- Ba2SnP2 (space group Pnma): r2SCAN+rVV10 calculated energy band gap 0.76 eV
- Y5Ni2In (space group I4/mcm): DFT (r2SCAN) formation enthalpy -0.37 eV atom⁻¹
- monoclinic YAsS (space group P2₁/m, monoclinic), spin polarisation off: DFT (r2SCAN) V/N 20.9 Å³ per atom
- rhombohedral calcium hexafluoroplatinate (space group R3̄, rhombohedral): DFT (r2SCAN) V/N 14.7 Å³ per atom; vs measured: volume 14.64 Å³/atom (diffraction)
- TlBi(PO4)2 (space group I-4): DFT (r2SCAN) V/N 11.4 Å³ per atom
- monoclinic LiCuO₂ (space group C2/m, monoclinic): DFT (r2SCAN) crystallographic density Dx 4.58 g/cc, formation energy with respect to competing phases 26 meV per atom, cohesive energy 4.04 eV atom⁻¹
- Ta-doped (10^20.65 cm⁻³) MoSe₂ alloyed with 10% WSe₂ and grown at 1100 °C with an anion share of 0.75: VASP (PBEsol with hybrid band edges) log10 p (cm^-3) 20.65, acceptor depth 0.162 eV, log10 of the solid solubility limit in atoms/cm³ 20.74, solute supersaturation Δμ -0.0600 eV
- tetragonal Ni₆CdSb (space group P4/mmm, tetragonal): DFT (r2SCAN) crystallographic density Dx 9.70 g/cc, cohesive energy 3.93 eV atom⁻¹, DOS at EF 0.464 per eV per atom